Ta3Sr5SbO15 (No. 156); MACE-MPA-0 (machine-learned potential) (remark: doubtful: the cell and its end members may not have kept one structure); mixing enthalpy with respect to P-3m1 Sr5Ta4O15 and P-3m1 Sr5Sb4O15: 1.055 meV/atom
HfTiN2 (C2/m); DFT-LDA; electronic DOS in a window of about ±0.4 eV centered on the Fermi energy: 0.385 states/eV per atom
NaGaO2 (Pna21), (010) surface, 7.2 Å film; r²SCAN+rVV10; VBM depth below vacuum: 6.07 eV
Ni5Ir2Mn2 (No. 12); MACE-MPA-0 (machine-learned potential); volume per atom: 12.2 A^3/atom
Mo3B2 (No. 127), aluminum-on-molybdenum substitution (6-fold site), 1-in-18 replacement; HSE; electronic DOS in a window of about ±0.4 eV centered on the Fermi energy: 0.366 states/eV per atom
Ba2Ir3O8 (C2/m), (110) surface, 5.6 Å film; r²SCAN; electronic DOS in a window of about ±0.2 eV centered on the Fermi energy: 0.451 states/eV per atom
CoCuS2 (No. 166), (11-20) facet, film thickness 14.9 Å; HSE; VBM depth below vacuum: 6.08 eV
SrHI, sheet; GGA-PBEsol; VBM depth below vacuum: 6.37 eV
YRhPtSi2 (Cmme), Zr substituting for Y, 1 in 6; HSE (remark: doubtful: it includes the strain energy of another functional's geometry); substitutional energy: 1.04 eV
alpha′-Ag3In (Pm-3m); SCAN+rVV10; electronic DOS in a window of about ±0.4 eV centered on the Fermi energy: 0.284 states/eV per atom
ordered Sb2S0.5Te2.5 (No. 12), isolated sheet, layer count 2; N12-SX; calculated band gap: 0.73 eV
Ga2InAsSb2 (No. 44), (1 0 0) facet, film thickness 8.6 Å; HISS; VBM depth below vacuum: 5.35 eV
HfRe2S3Se2Te (Cm); rev-vdW-DF2; volume per atom: 20.4 A^3/atom
PbZrO4 (No. 109), (1 0 0) facet, film thickness 10.4 Å; HSE; CBM depth below vacuum: 6.07 eV
Zn3PdY3Ge2 (No. 189), (10-10) facet, film thickness 11.8 Å; r²SCAN+D3(BJ); γ_surf: 1.66 J/m²
AlGa2NP2 (No. 156); r²SCAN; heat of formation: -0.43 eV atom⁻¹
Au2NbZr5 (No. 115); MACE-MPA-0 (machine-learned potential); transverse acoustic velocity vT in polycrystalline form: 2.176 km s⁻¹; elastic Debye temperature θD: 267.8 K
SrBaNa2B2O6 (No. 8); WC; volume per atom: 12.8 A^3/atom
α-quartz GeO2 (P3221); MACE-MPA-0 (machine-learned potential); bulk modulus B0: 41 GPa; vs measured: bulk modulus 35 GPa (quartz)
ordered Hf0.5Zr2.5Ru2 (No. 123); r²SCAN-L; electronic DOS in a window of about ±0.4 eV centered on the Fermi energy: 0.603 states/eV per atom
V2Ca2O7 (No. 12); HSE; calculated direct gap Eg,dir: 5.062 eV; vs measured: V2Ca2O7 (P-1): band gap 2.67 eV (powder, UV-visible absorption edge)
V5S8 (No. 12), lithium-on-vanadium substitution (site 1 of 3), 1-in-10 replacement; optPBE-vdW (remark: doubtful: the moment doesn't fit the electron count, so bands are partly filled on this k-mesh); total spin magnetic moment of the cell: 11.36 Bohr magnetons; largest local spin magnetic moment μ_spin: 1.648 Bohr magnetons
NiTaHf2 (No. 123), (1 1 0) facet, film thickness 8.8 Å; r²SCAN; mean nearest-neighbor separation: 2.627 angstrom; distance between the top and bottom atomic planes of the slab: 6.696 angstrom; smallest interatomic separation: 2.526 angstrom
HfLaP2 (No. 166), neutral hafnium antisite on the lanthanum site, 28-atom supercell; MS-PBEl; electronic DOS in a window of about ±0.4 eV centered on the Fermi energy: 0.369 states/eV per atom
BiIrTi6 (No. 200), nickel-on-iridium substitution, 1-in-4 replacement; r²SCAN; electronic DOS in a window of about ±0.4 eV centered on the Fermi energy: 1.021 states/eV per atom
Al3Pt2 (No. 164), niobium-on-aluminum substitution (6-fold site), 1-in-18 replacement; r²SCAN+D3(BJ); substitutional energy: 2.60 eV
PdLa3 (No. 63), (1 1 0) facet, film thickness 7.3 Å; HSE; electronic DOS in a window of about ±0.4 eV centered on the Fermi energy: 1.147 states/eV per atom
AlCuCe (No. 189); HSE; calculated band gap: 0.00 eV
Ir2Ru3Mn (No. 10); PBEsol+DMFT; largest paramagnetic-state d-shell local moment at long times: 1.603 Bohr magnetons; largest instantaneous d-electron local moment: 2.577 Bohr magnetons; mass enhancement m*/m: 1.958
YPtAs (P63/mmc), La substituting for Y (site 1 of 2), 1 in 12; GGA-PBEsol; substitutional energy: -0.17 eV
GaAl3In2Te5Se (No. 8); DFT-LDA (remark: doubtful: it includes the strain energy of another functional's geometry); mixing enthalpy with respect to Cm In2Ga4Te5Se and Cm In2Al4Te5Se: -8.811 meV/atom
Zn6CuPtBa2 (No. 166), (11-20) facet, film thickness 9.9 Å; DFT-LDA; electronic DOS in a window of about ±0.2 eV centered on the Fermi energy: 0.456 states/eV per atom